DFT results

According to GGA-PBEsol, hafnium nickel tin half-Heusler (biaxially strained by +2.4% in the (001) plane) (remark: without LO-TO splitting) has a highest zone-center phonon frequency of 217 cm-1.
At the PET-OMat-S (machine-learned potential) level, BeZnS2 [P63mc] (remark: without LO-TO splitting) shows a highest zone-center phonon frequency of 614 cm-1.
At the GGA-PBEsol level, InGaSb2 [P4/mmm] (remark: without LO-TO splitting) shows a highest zone-center phonon frequency of 160 cm-1.
At the MACE-MPA-0 (machine-learned potential) level, Ru2GeHf [P4/mmm] (remark: without LO-TO splitting) shows a highest zone-center phonon frequency of 229 cm-1.
At the GGA-PBEsol level, Ti3NbN4 [P4/mmm] (remark: without LO-TO splitting) shows a highest zone-center phonon frequency of 605 cm-1.
At the GGA-PBEsol level, WHfSi [I4mm] (remark: without LO-TO splitting) shows a highest zone-center phonon frequency of 321 cm-1.
According to GGA-PBEsol, chalcopyrite CuAlSe2 [I-42d] (remark: without LO-TO splitting) has a highest zone-center phonon frequency of 360 cm-1.
According to GGA-PBE, TaSiC2 [P-4m2] (remark: without LO-TO splitting) has a highest zone-center phonon frequency of 707 cm-1.
At the AM05 level, rutile SnO2 [P42/mnm] (remark: without LO-TO splitting) shows a highest zone-center phonon frequency of 719 cm-1. Experimentally, it has a highest zone-centre phonon of 779.5 cm⁻¹ (rutile, powder, 80 K, Raman spectroscopy).
At the PET-OMAD-S (machine-learned potential) level, TiTa2Ru3 [P4/mmm] (remark: without LO-TO splitting) shows a highest zone-center phonon frequency of 277 cm-1.
According to GGA-PBEsol, B2 MgSc (remark: without LO-TO splitting) has a highest zone-center phonon frequency of 265 cm-1.
At the GGA-PBEsol level, ordered Sc0.5In0.5N [R3m] (remark: without LO-TO splitting) shows a highest zone-center phonon frequency of 588 cm-1.
At the GGA-PBEsol level, ZrSiC2 [P3m1] (remark: without LO-TO splitting) shows a highest zone-center phonon frequency of 766 cm-1.
At the GGA-PBEsol level, HfPtSi [F-43m] (remark: without LO-TO splitting) shows a highest zone-center phonon frequency of 264 cm-1.
According to MEAM (force field), gamma-titanium aluminide (biaxially strained by +3% in the (001) plane) (remark: without LO-TO splitting) has a highest zone-center phonon frequency of 375 cm-1.
At the GGA-PBE level, YP (yttrium phosphide) [Fm-3m] (remark: without LO-TO splitting) shows a highest zone-center phonon frequency of 239 cm-1.
At the PET-MAD-S 1.6 (machine-learned potential) level, BaCa2Sb2 [P-3m1] (remark: without LO-TO splitting) shows a highest zone-center phonon frequency of 185 cm-1.
At the GFN1-xTB (tight binding) level, zinc blende boron arsenide (remark: without LO-TO splitting) shows a highest zone-center phonon frequency of 703 cm-1. In experiments on it, the highest zone-centre phonon is 698 cm⁻¹ (zinc blende, single crystal, 294 K, Raman spectroscopy).
According to PET-OMat-S (machine-learned potential), HfRuPdSi2 [I-4m2] (remark: without LO-TO splitting) has a highest zone-center phonon frequency of 548 cm-1.
According to PET-OMat-S (machine-learned potential), NbZr2TiN4 [P4/mmm] (remark: without LO-TO splitting) has a highest zone-center phonon frequency of 508 cm-1.
At the PET-OMAD-S (machine-learned potential) level, rock-salt TiN [Fm-3m] (+2.4% uniaxial strain along [111]) (remark: without LO-TO splitting) shows a highest zone-center phonon frequency of 525 cm-1.
According to r²SCAN, AgCuAl2 [P3m1] (remark: without LO-TO splitting) has a highest zone-center phonon frequency of 342 cm-1.
According to GGA-PBE, B1 sodium fluoride (remark: without LO-TO splitting) has a highest zone-center phonon frequency of 228 cm-1. In the lab, it shows a highest zone-centre phonon of 250.5 cm⁻¹.
According to GGA-PBEsol, TiHfCN [P4/mmm] (remark: without LO-TO splitting) has a highest zone-center phonon frequency of 643 cm-1.
At the PET-OMAD-S (machine-learned potential) level, TlBiSe2 [R-3m] (remark: without LO-TO splitting) shows a highest zone-center phonon frequency of 144 cm-1.
At the GGA-PBEsol level, GaAl2P2Sb [P3m1] ([0001] axis strained uniaxially by +2%) (remark: without LO-TO splitting) shows a highest zone-center phonon frequency of 401 cm-1.
According to GGA-PBEsol, w-boron nitride [P63mc] (remark: without LO-TO splitting) has a highest zone-center phonon frequency of 1117 cm-1. Measurements on BN (hexagonal, AA' stacking, P63/mmc) find a highest zone-centre phonon of 1367 cm⁻¹ (infrared spectroscopy).
According to PET-OMAD-S (machine-learned potential), NaYS2 (sodium yttrium sulfide) [R-3m] (1 GPa) (remark: without LO-TO splitting) has a highest zone-center phonon frequency of 289 cm-1. Measurements on NaYS2 (R-3m) at ambient pressure find a highest zone-centre phonon of 279 cm⁻¹ (powder, Raman).
According to GGA-PBEsol, HfTa2C3 [P-3m1] (remark: without LO-TO splitting) has a highest zone-center phonon frequency of 662 cm-1.
At the GGA-PBEsol level, NbMoHfC [P-6m2] (remark: without LO-TO splitting) shows a highest zone-center phonon frequency of 641 cm-1.
According to PET-OMAD-S (machine-learned potential), NiSi2 (nickel disilicide) [Fm-3m] (4 GPa) (remark: without LO-TO splitting) has a highest zone-center phonon frequency of 333 cm-1.
According to GGA-PBEsol, MgCdS2 [P-4m2] (+3% biaxial strain in the (001) plane) (remark: without LO-TO splitting) has a highest zone-center phonon frequency of 339 cm-1.